DFT results

[DFT-PBEsol] vanadium oxide (VO2) in I4_1/amd, tetragonal, at 3 GPa: density of states N(E) averaged over approximately E_F ± 0.2 eV = 0.623 states/eV per atom, spin polarisation near the Fermi level = 97.47 %, largest local spin magnetic moment μ_spin = 1.057 μ_B
[DFT (LDA)] intermetallic CoPtNi in Imm2, orthorhombic, +1.5% uniaxial strain along [100], other dimensions held: density of states N(E) averaged over approximately E_F ± 0.2 eV = 1.025 states/eV per atom, average v_F = 3.042 10⁵ m/s, spin polarisation near the Fermi level = -57.14 %, largest local spin magnetic moment μ_spin = 1.790 μ_B
[DFT-PBE] L12 Ni3Ga, on the lattice of Ni3Si: density of states N(E) averaged over approximately E_F ± 0.2 eV = 0.884 states/eV per atom, average v_F = 2.449 10⁵ m/s, spin polarisation near the Fermi level = -41.27 %, Voigt–Reuss–Hill shear modulus = 94.14 GPa, Young's modulus E in the Hill approximation = 250.4 GPa, C11 = 311.1 GPa [measured: unstrained Ni3Ga (Pm-3m): C11 191.1 GPa (rectangular parallelepiped resonance)]
[WC] Rb in Im-3m, +1% uniaxial strain along [001]: density of states N(E) averaged over approximately E_F ± 0.2 eV = 0.886 states/eV per atom, average v_F = 7.313 10⁵ m/s
[DFT-r2SCAN] HfMoCN in P3m1, trigonal: density of states N(E) averaged over approximately E_F ± 0.2 eV = 0.349 states/eV per atom, average v_F = 3.651 10⁵ m/s
[DFT-PBE] RuCoNiAl6 in P3m1: density of states N(E) averaged over approximately E_F ± 0.2 eV = 0.516 states/eV per atom
[PW91] WGe2 in I4/mmm, -1.5% uniaxial strain along [001]: density of states N(E) averaged over approximately E_F ± 0.2 eV = 0.246 states/eV per atom, average v_F = 4.483 10⁵ m/s
[DFT (LDA)] barium titanium ruthenium oxide (Ba2TiRuO6) in P4/mmm, tetragonal: density of states N(E) averaged over approximately E_F ± 0.2 eV = 0.393 states/eV per atom, Voigt–Reuss–Hill shear modulus = 118.3 GPa, Young's modulus E in the Hill approximation = 297.3 GPa, C11 = 349.2 GPa, C12 = 124.6 GPa, C13 = 126.2 GPa
[DFT-r2SCAN] Nb3Mo3PtAl in R3, +2% uniaxial strain along [0001]: density of states N(E) averaged over approximately E_F ± 0.2 eV = 1.232 states/eV per atom
[DFT (LDA)] intermetallic In2AgCu in P-6m2, hexagonal: density of states N(E) averaged over approximately E_F ± 0.2 eV = 0.322 states/eV per atom, average v_F = 10.07 10⁵ m/s
[RPBE+SOC] platinum palladium silicide (PtPdSi2) in Pmn2_1, orthorhombic, -4.5% uniaxial strain along [100]: density of states N(E) averaged over approximately E_F ± 0.2 eV = 0.288 states/eV per atom
[PBE+D3(BJ)] In3GaN3Sb in Pmm2, orthorhombic: density of states N(E) averaged over approximately E_F ± 0.2 eV = 0.135 states/eV per atom
[revPBE+D3(BJ)] barium lead tin oxide (Ba2PbSnO6) in P4/mmm, tetragonal, on the lattice of Sr2PbSnO6 (remark: doubtful): density of states N(E) averaged over approximately E_F ± 0.2 eV = 0.037 states/eV per atom
[DFT-PBE] ruthenium palladium nickel silicide (RuPd2NiSi4) in Pm, monoclinic, +2.4% uniaxial strain along [100], other dimensions held: density of states N(E) averaged over approximately E_F ± 0.2 eV = 0.251 states/eV per atom, strain energy per atom = 6.473 meV/atom, uniaxial stress (+ tensile, − compressive) = 6.018 GPa
[DFT-PBE] intermetallic Pd3Cu in Cmmm, orthorhombic, -0.8% biaxial strain in the (001) plane: density of states N(E) averaged over approximately E_F ± 0.2 eV = 1.147 states/eV per atom, average v_F = 3.182 10⁵ m/s, average of the two in-plane principal stresses (tension taken as positive) = -2.082 GPa
[DFT-PBEsol] ordered NiGe0.5Si0.5 in Pmn2_1, orthorhombic, -2.4% uniaxial strain along [001]: density of states N(E) averaged over approximately E_F ± 0.2 eV = 0.271 states/eV per atom
[DFT-r2SCAN] ordered W0.5Mo0.5 in Cmme, orthorhombic, +2% biaxial strain in the (010) plane: density of states N(E) averaged over approximately E_F ± 0.2 eV = 0.514 states/eV per atom, average v_F = 7.505 10⁵ m/s, strain energy per atom = 18.16 meV/atom, average of the two in-plane principal stresses (tension taken as positive) = 8.897 GPa
[DFT-PBE] epsilon-Ti2N, +1% biaxial strain in the (001) plane: density of states N(E) averaged over approximately E_F ± 0.2 eV = 0.502 states/eV per atom, strain energy per atom = 3.228 meV/atom, average of the two in-plane principal stresses (tension taken as positive) = 4.225 GPa
[DFT-r2SCAN] Sr2CoTeO6 in I4/m, tetragonal (remark: doubtful: the run may have ended in a false, metastable or unconverged electronic or spin state): density of states N(E) averaged over approximately E_F ± 0.2 eV = 0.467 states/eV per atom, spin polarisation near the Fermi level = -99.99 %
[DFT-PBE] delta-HfN: density of states N(E) averaged over approximately E_F ± 0.2 eV = 0.312 states/eV per atom, average v_F = 10.64 10⁵ m/s, Voigt–Reuss–Hill shear modulus = 156.8 GPa, Young's modulus E in the Hill approximation = 394.6 GPa, C11 = 594.0 GPa, C12 = 110.6 GPa [measured: shear modulus 202 GPa (cubic), Young's modulus 498 GPa (rock salt, orientation average from single-crystal elastic constants), C11 679 GPa (rock salt), C12 119 GPa (rock salt)]
[DFT (LDA)] AlCu in Pm-3m: density of states N(E) averaged over approximately E_F ± 0.2 eV = 0.299 states/eV per atom, average v_F = 9.117 10⁵ m/s
[r2SCAN+rVV10] vanadium tungsten nitride (VWN2) in Imm2, orthorhombic, +0.8% uniaxial strain along [001]: density of states N(E) averaged over approximately E_F ± 0.2 eV = 0.524 states/eV per atom, average v_F = 3.861 10⁵ m/s
[DFT-r2SCAN] intermetallic TiVCo2 in Pmm2, orthorhombic, +2.4% biaxial strain in the (001) plane: density of states N(E) averaged over approximately E_F ± 0.2 eV = 1.360 states/eV per atom, average v_F = 2.257 10⁵ m/s
[PBE+D3(BJ)] ordered Sn0.5Ge0.5Pb2 in P3m1, trigonal: density of states N(E) averaged over approximately E_F ± 0.2 eV = 0.225 states/eV per atom